{"formula": "AuTi4C2Sb(11-20) slab", "sg": "P-6m2", "case": "slab thickness = 4.7 Å", "xc": "r²SCAN", "average nearest-neighbor distance ⟨dNN⟩ [angstrom]": 2.231, "film thickness t from the outermost nuclear positions [angstrom]": 4.057, "smallest interatomic separation [angstrom]": 1.993}
{"formula": "Ag5Cu", "sg": "Cm", "case": "(010) surface, 7.1 Å film", "xc": "HSE06", "calculated E_gap [eV]": 0.00}
{"formula": "rubidium hexafluororuthenate(V)", "case": "thin film exposing the (11-20) face, ca. 8 Å thick, outermost fluorine exchanged for bromine", "xc": "PBEsol", "average nearest-neighbor distance ⟨dNN⟩ [angstrom]": 2.119, "vertical distance between the top and bottom atoms [angstrom]": 8.016, "distance from a substituent to the closest unsubstituted atom of the slab [angstrom]": 2.375}
{"formula": "plumbic oxide(001) slab", "sg": "Pnnm", "case": "slab thickness = 8.5 Å", "xc": "HSE06", "calculated E_gap [eV]": 1.01, "lab value": "bulk PbO2 (β, P42/mnm): optical gap = 1.7 eV"}
{"formula": "defect chalcopyrite zinc selenogallate", "sg": "I-4", "case": "substitutional Bi on the Zn site, 1 in every 5 substituted", "xc": "DD-RSH-CAM", "calculated largest energy gap near the Fermi level [eV]": 1.629, "calculated gap between the highest occupied and lowest unoccupied levels [eV]": 0.838, "net spin magnetisation per cell [μ_B]": 1, "largest local spin magnetic moment μ_spin [μ_B]": 0.286, "lab value": "undoped ZnGa2Se4 (defect chalcopyrite, I-4): band gap = 2.2 eV (298 K, approximate)"}
{"formula": "Ni4Y2Ge3Si", "sg": "P-4m2", "case": "substitutional Pt on the Ni site (site 2 of 3), 1 in every 16 substituted", "xc": "PBEsol", "density of states within about 0.4 eV of the Fermi energy [states/eV per atom]": 0.521}
{"formula": "Zr3GeSi", "sg": "C2/m", "xc": "r²SCAN", "lattice parameter a [angstrom]": 10.11, "b [angstrom]": 10.14, "unit-cell parameter c [angstrom]": 3.730}
{"formula": "In2Cd3GeO8", "sg": "Cm", "case": "neutral O-site vacancy (site 7 of 8), 28-atom supercell, referenced to the pure elements", "xc": "PBEsol", "E_f [eV]": 2.76}
{"formula": "lead metastannate", "sg": "R3c", "xc": "BEEF-vdW", "V/N [Å3/atom]": 14.3, "lab value": "PbSnO3 (Fd-3m): volume = 15.39 Å³/atom (diffraction)"}
{"formula": "CoPt3Ni2Si6", "sg": "P4mm", "case": "Al substituting for Ni (site 1 of 2), 1 in 8", "xc": "PET-OMat-S (machine-learned potential)", "energy of substitution [eV]": 1.44}
{"formula": "Sb4SSeTe4", "case": "neutral Sb vacancy (site 4 of 4) in a sheet, 20-atom cell", "xc": "HSE06", "calculated largest energy gap near the Fermi level [eV]": 0.901, "calculated gap between the highest occupied and lowest unoccupied levels [eV]": 0.000}
{"formula": "Zr2TiNb2N5", "sg": "I4mm", "xc": "GAM", "density of states within about 0.4 eV of the Fermi energy [states/eV per atom]": 0.432}